{"compound": "trigonal Y3Ru2Hg", "space_group": "P-3m1, no. 164", "method": "r²SCAN+rVV10", "bulk modulus [GPa]": 106}
{"compound": "orthorhombic perovskite strontium zirconium trioxide", "space_group": "Pnma, no. 62", "observed": "bulk modulus = 157 GPa (powder, quoted from McKnight et al. and Knight and Bull)", "method": "r2SCAN meta-GGA", "bulk modulus [GPa]": 160}
{"compound": "alpha-dilanthanum trisulfide", "method": "r²SCAN+rVV10", "bulk modulus [GPa]": 77}
{"compound": "tetragonal SrCo2As2", "space_group": "I4/mmm, no. 139", "method": "r2SCAN meta-GGA", "bulk modulus [GPa]": 75}
{"compound": "orthorhombic Cs2PdBi2", "space_group": "Cmcm, no. 63", "method": "r²SCAN+rVV10", "bulk modulus [GPa]": 17}
{"compound": "trigonal AgSn2Te3", "space_group": "P-3m1, no. 164", "method": "r2SCAN meta-GGA", "bulk modulus [GPa]": 50}
{"compound": "tetragonal SrAg2Si2", "space_group": "I4/mmm, no. 139", "method": "r2SCAN meta-GGA", "bulk modulus [GPa]": 78}
{"compound": "trigonal PtTe2 (platinum ditelluride)", "space_group": "P-3m1, no. 164", "method": "r²SCAN+D4", "bulk modulus [GPa]": 53}